Computed values

We ran PBE on Ni in Fm3̄m and found that its average volume per atom is 11.0 Å³/atom. When it is measured, the volume is 10.94 Å³/atom (293 K, diffraction).
When the hafnium zirconium vanadium nitride HfZr₂VN₄ in P4mm is calculated with PBE, the average volume per atom is 11.4 Å³/atom.
We ran rev-vdW-DF2 on the tantalum niobium molybdenum sulfide TaNbMo₂S₈ in Imm2 (biaxially strained by -1% in the (010) plane) and found that its average volume per atom is 18.2 Å³/atom.
We ran SevenNet-l3i5 (machine-learned potential) on Ti₄Hf₄CN₇ in Amm2 (external pressure of 5 GPa) and found that its average volume per atom is 10.6 Å³/atom.
We ran PBEsol on the Ag-Ni-Sn compound Ag₂Ni₃Sn₂ in C2/m (biaxially strained by -1.2% in the (001) plane) and found that its average volume per atom is 16.5 Å³/atom.
When Si₂GeC in Cm (+1% axial strain in the [010] direction) is calculated with LDA, the average volume per atom is 14.6 Å³/atom.
We ran PBEsol on the hafnium titanium carbide Hf₃Ti₃C₄ in P3m1 (external pressure of 12 GPa) and found that its average volume per atom is 12.6 Å³/atom.
When Cs₆OBr₄ in R3̄c (biaxially strained by -0.75% in the (101̄0) plane) is calculated with PBEsol, the average volume per atom is 41.2 Å³/atom.
When PbTiO₂Te in P4mm is calculated with PBEsol, the average volume per atom is 19.1 Å³/atom.
When GeSi₄C₅ in R3m is calculated with SevenNet-l3i5+D3(BJ) (machine-learned potential), the average volume per atom is 10.6 Å³/atom.
When CdZn3S4 in P3m1 (-1.2% uniaxial strain along [1-100]) is calculated with r²SCAN, the average volume per atom is 20.8 Å³/atom.
We ran MACE-MPA-0 (machine-learned potential) on Ni6InAs in P4/mmm (-1% biaxial strain in the (001) plane) and found that its average volume per atom is 12.2 Å³/atom.
When the Co-Pt-Cu compound CoPtCu₆ in P6̄m2 (biaxially strained by -0.75% in the (0001) plane) is calculated with PBE, the average volume per atom is 12.3 Å³/atom.
We ran PBE+U on Te₂V₂O₉ in Fdd2 and found that its average volume per atom is 14.1 Å³/atom. When it is measured, the volume is 13.21 Å³/atom (diffraction).
We ran LDA on 1T-SnSe₂ in P3̄m1 (+0.5% axial strain in the [112̄0] direction) and found that its average volume per atom is 24.6 Å³/atom. Experimentally, unstrained SnSe2 (P-3m1) has a volume of 25.73 Å³/atom (diffraction).
When the barium zirconium titanium oxide Ba₂ZrTiO₆ in P4mm is calculated with rigid-ion Morse (force field) (remark: doubtful), the average volume per atom is 13.8 Å³/atom.